- cubic Heusler Mn3Ga: PBEsol magnetization M 0.01 μB per atom; vs observed: Mn3Ga (cubic D0_3, Fm-3m): saturation moment per atom 0.133 μB (film, 300 K, on V-buffered MgO, possible atomic disorder)
- VMoS2Se2 (R3m, no. 160), ε_biax = -2.4% in the (0001) plane: HSE06+D3(BJ) magnetization M 0.17 μB per atom
- Co2NiCu3Sn2 (Pm, no. 6), -1% uniaxial deformation along [001]: PBEsol magnetization M 0.22 μB per atom
- Cu2CoSn (F-43m, no. 216), at the lattice parameters of Au2CoSn: SCAN magnetization M 0.49 μB per atom
- MnGe (P213), +3% uniaxial strain along [001]: AM05 magnetization M 0.97 μB per atom; vs observed: unstrained MnGe (cubic B20 (FeSi type), P213): saturation moment per atom 1 μB (ceramic, high-field magnetisation)
- EuMgAl3 (I-4m2, no. 119): PBEsol magnetization M 1.39 μB per atom
- Na2LiMnH6 (P-3m1, no. 164): MS-B86bl magnetization M 0.20 μB per atom
- Mn4NiC2As (P-6m2, no. 187), (11-20) in-plane biaxial strain of +1.6%, no out-of-plane cell relaxation: PBEsol magnetization M 1.07 μB per atom
- MnCo (Pm-3m, no. 221): LDA magnetization M 1.99 μB per atom
- CuMn2Se4 (Fd-3m, no. 227), spin arrangement: tetrahedral: PBEsol magnetization M 0.00 μB per atom
- Ba2CuFeO3S (P4/nmm, no. 129), ε_biax = -1.2% in the (100) plane: r²SCAN magnetization M 0.61 μB per atom
- La2MnZnAs2S2 (P-4m2, no. 115), ε_biax = -0.5% in the (100) plane: HSEsol magnetization M 0.00 μB per atom